DFT results

GGA-PBEsol gives Ba1 Ge2 Ir1 Pt1 (I-4m2) a formation enthalpy of -0.66 eV atom⁻¹. r²SCAN predicts that O1 Sc2 Si2 Sr2 (I4/mmm) has a formation enthalpy of -1.48 eV atom⁻¹. rev-vdW-DF2 predicts that monteponite (cadmium oxide) (-2.25% biaxial strain in the (110) plane, other dimensions held) has a lowest Γ-point phonon frequency excluding acoustic modes (imaginary reported as negative) of 280.0 cm^-1. r²SCAN predicts that As1 Cu2 P1 Pt2 S4 (Cm) (at 4 GPa) has a first-shell Cu bond distance (max.) of 2.262 angstrom and a change in cell volume of -2.963 %. GGA-PBEsol gives BaCu2S2 (I41/amd) (-2% biaxial strain in the (001) plane) an average high-frequency dielectric constant of 6.436 and a directionally averaged long-wavelength refractive index of 2.537. r²SCAN gives Ba2 Nb2 O7 (C2/m) (+3% uniaxial strain along [010]) a strain energy per atom of 1.116 meV atom⁻¹ and a uniaxial tensile stress (negative in compression) of 0.624 GPa. GGA-PBEsol gives Ge3 O8 Pb1 (Cmmm) a shear modulus (VRH average) of 93.92 GPa, an E_VRH of 243.1 GPa, a Poisson's ratio from the Hill-averaged bulk and shear moduli of 0.294, a longitudinal wave velocity of the polycrystalline aggregate of 6.654 km/s and a transverse sound velocity v_t of the polycrystalline aggregate of 3.592 km/s. HSE gives rock-salt lanthanum nitride a theoretical direct gap E_g,dir of 0.816 eV. GGA-PBEsol gives ScRhH6 (R-3m) (remark: without LO-TO splitting) a top zone-centre optical mode of 1993 cm^-1. GGA-PBEsol gives Al7 As2 P2 Sb3 (I-4m2) a cell volume per atom of 24.6 Å^3/atom. HSE predicts that Bi2 Ca4 O2 Sr1 (Pmm2) has a theoretical band gap E_g of 1.16 eV. GGA-PBEsol predicts that Cs4 Na4 Po3 Te1 (I4mm) has an incompressibility of 15 GPa. HSE predicts that Cs1 H5 K4 (C2/m) (-1% biaxial strain in the (001) plane) has a theoretical band gap E_g of 3.89 eV. r2SCAN-L gives Ca3 Mn2 O5 (Immm) a near-Fermi-level density of states (DOS, window half-width ≈ 0.2 eV) of 0.139 states/eV per atom, an electron spin polarization in an energy window around E_F of -15.97 % and a maximum atom-resolved spin moment of 3.165 μ_B. GGA-PBEsol predicts that Co1 F6 In1 (R-3) has a lowest Γ-point phonon frequency excluding acoustic modes (imaginary reported as negative) of 114.4 cm^-1. PET-OMat-S (machine-learned potential) gives Hf1 Pb1 Pd1 (F-43m) a shear modulus (VRH average) of 46.12 GPa, an E_VRH of 121.0 GPa, a c11 of 159.2 GPa, a c12 of 80.61 GPa, a c44 of 51.35 GPa and a Poisson's ratio from the Hill-averaged bulk and shear moduli of 0.311. PET-OMat-S (machine-learned potential) predicts that Al3 In3 N1 P5 (P3m1) has an incompressibility of 76 GPa. optB88-vdW predicts that TaAu4 (I4/m) has a cell volume per atom of 17.7 Å^3/atom. HSE gives Cd1 Mo1 N2 (P6_3/mmc) a cell volume per atom of 11.0 Å^3/atom. PET-OMat-S (machine-learned potential) predicts that VFe4AlPb2 (R-3m) has a formation enthalpy of 0.37 eV atom⁻¹. LDA gives Be1 Cd1 S2 Se1 Zn1 (P2_1) a directional harmonic mean hole mass ⟨1/m_h*⟩⁻¹ of 0.376 m0 and a Be2CdS2Se–Zn2CdS2Se mixing energy (Cmc21 endmembers as reference) of 1.697 meV atom⁻¹. optB88-vdW gives YGa3N4 (I-42m) a cell volume per atom of 13.4 Å^3/atom. r2SCAN+D4 predicts that Lu3 Mg1 O1 (Pm-3m) (+3% biaxial strain in the (111) plane) has a near-Fermi-level density of states (DOS, window half-width ≈ 0.2 eV) of 0.530 states/eV per atom. TASK gives MgO2 (Pa-3) (-2% biaxial strain in the (001) plane) a theoretical band gap E_g of 5.21 eV. When MgO2 (Pa-3) is measured, the optical gap is 4.41 eV (nanostructure, UV-Vis absorption). GGA-PBEsol gives Al5 P3 Sb2 (R3m) a c33 of 138.5 GPa, a c44 of 31.61 GPa, a Poisson's ratio from the Hill-averaged bulk and shear moduli of 0.274, an empirically estimated Vickers hardness of 5.566 GPa, a longitudinal wave velocity of the polycrystalline aggregate of 5.991 km/s and a transverse sound velocity v_t of the polycrystalline aggregate of 3.344 km/s. r²SCAN gives Cd4 Se2 Te3 Zn1 (R3m) a formation enthalpy of -0.60 eV atom⁻¹. r²SCAN predicts that Sc1 Zn1 Zr2 (P4mm) has a near-Fermi-level density of states (DOS, window half-width ≈ 0.2 eV) of 1.110 states/eV per atom, an average Fermi velocity of 1.971 10⁵ m/s, a Drude ħω_p (rms average over x, y and z) of 2.447 eV, an in-plane Drude plasma frequency of 2.740 eV, a c-axis Drude plasma frequency of 1.719 eV and a direction-averaged ρλ of 20.69 10⁻¹⁶ Ω m². PET-OMat-S (machine-learned potential) gives Hg1 Mn3 S2 Te2 (R3m) (on the lattice of HgZn3S2Te2) (remark: without LO-TO splitting) a top zone-centre optical mode of 314 cm^-1. HISS predicts that Nb1 Si2 Ti1 (Pmn2_1) has a theoretical band gap E_g of 0.00 eV. RPA@r2SCAN gives VMoSi2 (Pmm2) (remark: doubtful: it includes the strain energy of another functional's geometry) a formation enthalpy of -0.22 eV atom⁻¹. GGA-PBEsol gives Al4 N5 Sc1 (I-4m2) a lowest Γ-point phonon frequency excluding acoustic modes (imaginary reported as negative) of 141.5 cm^-1, an average high-frequency dielectric constant of 5.208, an orientation-averaged phonon thermal conductivity at room temperature of 94.40 W/mK, a 300 K lattice thermal conductivity (LTC) transverse to the c axis of 121.1 W/mK, a lattice thermal conductivity (κ_xx + κ_yy + κ_zz)/3 at room temperature with one isotope per element of 94.49 W/mK and a directionally averaged long-wavelength refractive index of 2.282. Experimentally, Al0.8Sc0.2N (wurtzite, P63mc) has a refractive index of 2.124 (film, at 1550 nm, in the basal plane, prism coupling). SCAN predicts that B2 Pb1 S4 (I422) (remark: doubtful: it includes the strain energy of another functional's geometry) has a formation enthalpy of -0.57 eV atom⁻¹.